First-principles data

Al5CoRu5Nb in I-4m2, no. 119 (P = 3 GPa) was studied in HSE12s, where its density of electronic states g(E) within roughly 0.4 eV on either side of the Fermi level equals 0.314 states/eV per atom.

Within r²SCAN+SOC, SnCd2S3 in C2/c, no. 15 (remark: doubtful: it includes the strain energy of another functional's geometry) is found to have a ΔE_f of -0.62 eV atom⁻¹.

Within DFT (PBEsol), BiNa2Cs in Pmmn, no. 59 is found to have a ΔE_f of -0.39 eV atom⁻¹.

Al3NiFe2 in P4/mmm, no. 123 was studied in TM, where its total magnetic moment per atom equals 0.14 Bohr magnetons per atom.

In experiments on unstrained CuS2C2O6F6 (P-1), the volume is 13.02 Å³/atom (diffraction). CuS2C2O6F6 in P-1 (-1.5% uniaxial strain along [010]) was studied in r²SCAN+D3(BJ), where its V/N equals 12.1 Å^3/atom.

Within PBEsol+SOC, LiSc2Mg2 in I4/mmm, no. 139 is found to have a density of electronic states g(E) within roughly 0.2 eV on either side of the Fermi level of 1.027 states/eV per atom.

Within HSE06+D3, C11H24Cl6Ga2Te2 in P-1 (at 1 GPa) is found to have a calculated band gap of 5.05 eV.

In the lab, PtV (P4/mmm) shows a volume of 14.08 Å³/atom (diffraction). B19 PtV was studied in mBEEF, where its V/N equals 13.7 Å^3/atom.

Within PET-OMat-S (machine-learned potential), Ta3Ni4 in I4/mmm is found to have a V/N of 14.0 Å^3/atom.

Within DFT-LDA, ordered Ti2Sn0.5Si0.5C in P-6m2, no. 187 is found to have a density of electronic states g(E) within roughly 0.2 eV on either side of the Fermi level of 0.414 states/eV per atom.

Within PET-OMat-S (machine-learned potential), Fe2CsAs2 in I4/mmm, no. 139 is found to have a ΔE_f of -0.27 eV atom⁻¹.

Tl4F3Br in Pmmm, no. 47 was studied in SevenNet-l3i5 (machine-learned potential) (remark: without LO-TO splitting), where its highest phonon wavenumber at q = 0 (without LO–TO splitting) equals 195 cm⁻¹.

ordered GeS0.25Se0.25Te0.5 in I-42m, no. 121 was studied in DFT (PBEsol), where its density equals 4.813 g/cm^3, its mean nearest-neighbour distance equals 2.619 Å, its unit-cell edge length a equals 5.481 Å, its c equals 15.09 Å and its Ge-site bond length averaged over the 4 nearest neighbours equals 2.707 Å.

Within HSE06+D3, C4H4Br2 in P-1 (on the lattice of C4H4I2) is found to have a mean nearest-neighbour distance of 1.242 Å and a mean first-shell distance at the Br site of 1.876 Å.

CsNa2SbSe4 in I-42m was studied in MACE-MPA-0 (machine-learned potential), where its Voigt–Reuss–Hill shear modulus equals 8.15 GPa, its Young's modulus (Voigt–Reuss–Hill average) equals 20.92 GPa, its C11 equals 30.80 GPa, its C12 equals 13.01 GPa, its C13 equals 9.84 GPa and its C33 equals 21.57 GPa.

Ni3Cr in Pmmm, no. 47 (biaxial ε_∥ = +1.5%, (001) plane) was studied in DFT (PBEsol), where its total magnetic moment per atom equals 0.00 Bohr magnetons per atom.

Within WC, PtFeTi2 in P4/mmm, no. 123 is found to have a ΔE_f of -0.65 eV atom⁻¹.

Ca2PbCl6 in P-31c was studied in DFT-LDA (remark: doubtful: it includes the strain energy of another functional's geometry), where its configurational energy relative to the ordered P-31m structure containing 67% unlike pairs equals -0.662 meV atom⁻¹.

Li4CoY5 in P4/mmm, no. 123 was studied in PBEsol+DMFT, where its calculated band gap equals 0.00 eV.

TaPdHg2 in P4/mmm (on the lattice of ZrPdHg2) was studied in DFT (PBEsol) (remark: doubtful), where its average electron speed at the Fermi level equals 3.288 10⁵ m/s.

Within MS-B86bl, MgHgZnTe3 in Imm2 (+1.8% shear strain between [010] and [001]) is found to have a directional harmonic mean hole mass ⟨1/m_h*⟩⁻¹ of 0.210 m_0.

Within DFT (PBEsol), Cu3CoPd4O8 in R-3m, no. 166 is found to have a total magnetic moment per atom of 0.07 Bohr magnetons per atom.

Nb3Au in P4/nmm was studied in DFT (PBEsol), where its density of electronic states g(E) within roughly 0.2 eV on either side of the Fermi level equals 0.866 states/eV per atom.

Ni6PdPt2Fe3 in Pmm2, no. 25 (P = 2.5 GPa) was studied in hybrid DFT (HSE06), where its density of electronic states g(E) within roughly 0.4 eV on either side of the Fermi level equals 0.243 states/eV per atom, its spin polarization near the Fermi level equals -19.15 % and its maximum atom-resolved spin moment equals 3.629 μB.